First-principles data

Formula, Symmetry, Case, Theory, Calculated minimum direct energy gap [eV], experiment
Ge2SSe, Pmc21, "sheet, 1 layer", HSE06@PBE, 1.946, "bulk Ge2SSe (alloy, Pnma): smallest direct gap = 1.38 eV (polarised absorption and photoreflectance)"
rock-salt RbCl, -, "(001) surface, film 19.6 angstroms in thickness", PBEsol, 4.794, bulk RbCl (Fm-3m): band gap = 8.3 eV
In₂Sb₂Se₃Te₃, No. 8, -, HSE06@PBE, 0.589, -
As₂Se₃, No. 166, "freestanding sheet, thickness of 2 layers", LDA (VWN), 0.514, "bulk As2Se3 (phase not stated): smallest direct gap = 2.0 eV (single crystal, 300 K, optical absorption)"
GaAlS3, Cc, -, HSE06@PBE, 3.346, -
zinc-blende SiGe, No. 216, -, HSEsol, 2.460, -
Ca₃BN₃, No. 123, -, PBE0@PBE, 2.262, -
PtZnO2, P4/nmm, "sheet, 1 layer", PBE, 1.195, -
TaRhO₄, No. 109, -, HSE06@PBE, 2.674, -
CsCl-type RbBr, -, "(110) surface, film 11.5 angstroms in thickness", PBE, 3.720, "bulk RbBr (rocksalt, Fm-3m): band gap = 7.4 eV"
HgTe, -, "slab cut parallel to the (110) plane, ~7 Å thick", PBEsol+D3(BJ), 0.723, -
γ-TeO₂, -, "(001) surface, film 17.6 angstroms in thickness", WC, 2.965, "bulk TeO2 (alpha-TeO2 (paratellurite), P41212): smallest direct gap = 3.79 eV (powder, diffuse reflectance spectroscopy)"
ZrHfO₄, No. 11, "(010) surface, film 5.4 angstroms in thickness", PBE0@PBE, 6.298, -
Ti₂N₂FBr, No. 25, -, PBE+D3(BJ), 0.597, -
monoclinic KO₃Cl, -, "(010) surface, film 5.6 angstroms in thickness", LDA, 5.321, bulk KO3Cl (P21/m): band gap = 8.0 eV (reflection and photoemission yield spectra)
Ta₂O₅, No. 59, -, optB86b-vdW, 2.880, "Ta2O5 (Amm2): band gap = 4.0 eV (powder, diffuse reflectance)"